Computed values

compound  symmetry  measured  theory  remark  result
Pt5V  Cmmm  -  LAK  doubtful: it includes the strain energy of another functional's geometry  energy of formation -0.37 eV per atom
sodium lutetium sulfide (NaLuS2)  R-3m  volume = 21.69 Å³/atom (300 K, diffraction)  r²SCAN  -  volume 21.6 Å³ per atom